Computed values

ZrB12 in Fm-3m / SevenNet-0 (machine-learned potential) (remark: without LO-TO splitting) / highest optical phonon frequency at Γ: 1089 cm⁻¹; vs measured: highest zone-centre phonon 1090 cm⁻¹ (single crystal, polarised Raman scattering)
beta-SnS in Cmcm, -1% biaxial strain in the (010) plane / evGW@r²SCAN / computed direct band gap: 1.392 eV; vs measured: unstrained SnS (orthorhombic, Pnma): smallest direct gap 1.3 eV (approximate)
Na3VTe4 in R3m / HSE / volume per atom: 30.9 Å^3/atom
CH4N2Te in P21/c / r²SCAN+D3(BJ) / volume per atom: 14.3 Å^3/atom
Ge3SnC6 in R3m / r²SCAN+rVV10 / volume per atom: 11.6 Å^3/atom
Ga3B5N6Sb2 in Pm / BEEF-vdW (remark: doubtful: the cells may differ in a second way, such as a distortion that only some of them made, so their differences needn't come from the stated change) / near-Fermi-level density of states (DOS, window half-width ≈ 0.4 eV): 0.131 states/eV per atom
ordered Mg0.5Zn0.5PbTe2 in Pmm2 / r²SCAN / average electron effective mass: 0.30 m_e
alpha-Bi2SeO5 / optPBE-vdW / volume per atom: 16.6 Å^3/atom; vs measured: volume 15.91 Å³/atom (293 K, diffraction)